DFT results

ScInCu2O4 (P-3m1), (11-20) facet, 5.0 Å thick film by PBE → theoretical E_gap 0.47 eV
Al5PAs4 (Imm2), (100) surface, 4.0 Å film by HSE06+D3(BJ) → theoretical E_gap 2.70 eV
La4Hf3ZrO14 (R-3m) by r²SCAN → theoretical E_gap 4.70 eV
MoSeTe (P3m1), freestanding sheet, number of layers: 2 by LDA → theoretical E_gap 0.63 eV
WMoS4 (Pmmn) by HSE06@PBE → theoretical E_gap 1.30 eV; vs expt.: WMoS4 (alloy, P63/mmc): band gap 1.4 eV (photoluminescence at ambient conditions)
wurtzite AlP (P63mc), (10-10) surface, 13.4 Å film by HSE06@PBE → theoretical E_gap 2.49 eV; vs expt.: bulk AlP (F-43m): band gap 2.45 eV (300 K, indirect absorption edge)
monoclinic scandium oxide by PBEsol → theoretical E_gap 3.52 eV; vs expt.: Sc2O3 (cubic, Ia-3): band gap 6.0 eV
NbRuO4 (Cmmm), (100) facet, 9.7 Å thick film by PBE → theoretical E_gap 0.00 eV
GaAl2LaO6 (R3) by PBE0 → theoretical E_gap 6.46 eV
chalcopyrite magnesium silicon arsenide, (110) facet, 4.2 Å thick film by PBEsol → theoretical E_gap 1.11 eV; vs expt.: bulk MgSiAs2 (I-42d): optical gap 1.83 eV (at an unstated temperature)
YCo2Ge2 (I4/mmm), (100) surface, 7.8 Å film by r²SCAN → theoretical E_gap 0.00 eV
cesium dichloroiodide (R-3m), (11-20) facet, 15.0 Å thick film by LDA → theoretical E_gap 1.94 eV
Ge2NBr (Pmn21), freestanding sheet, number of layers: 1 by LDA → theoretical E_gap 0.84 eV
Si5CGe4 (Imm2), (100) facet, 5.6 Å thick film by PBEsol → theoretical E_gap 0.00 eV
L12 Cu3Pd (Pm-3m), (111) facet, 8.4 Å thick film by PBEsol → theoretical E_gap 0.00 eV; vs expt.: bulk Cu3Pd (Fm-3m): band gap 0 eV (a metal, no gap)
sphalerite (zinc sulfide) by r2SCAN+D3(BJ) → theoretical E_gap 2.80 eV; vs expt.: band gap 3.6 eV (β, 0 K)
cadmium sulfide, (110)-oriented film, around 10 angstroms thick, outermost sulfur swapped out for tellurium by HSE06@PBE → theoretical E_gap 1.63 eV
W4InAlCu2O16 (C2) by PBE+U → theoretical E_gap 1.21 eV
niobium carbide, (110)-oriented film, around 13 angstroms thick, outermost niobium swapped out for tungsten by WC → theoretical E_gap 0.00 eV
GaInZn2Sc2O8 (Cm) by PBE → theoretical E_gap 1.83 eV
InCuSSe (Cc), (010) facet, 8.1 Å thick film by PBE → theoretical E_gap 0.65 eV; vs expt.: bulk InCuSSe (alloy, I-42d): band gap 1.2 eV
ZnCu4 (I4/m), (110) facet, 4.1 Å thick film by rSCAN → theoretical E_gap 0.00 eV
WSSe (P3m1), freestanding sheet, number of layers: 2 by PBE → theoretical E_gap 1.01 eV; vs expt.: WSSe (P3m1): optical gap 1.89 eV (film, 1 layer, 4 K, reflectance contrast and photoluminescence)
HfSnS4 (Imma), (110) surface, 10.3 Å film by PBE0@PBE → theoretical E_gap 2.71 eV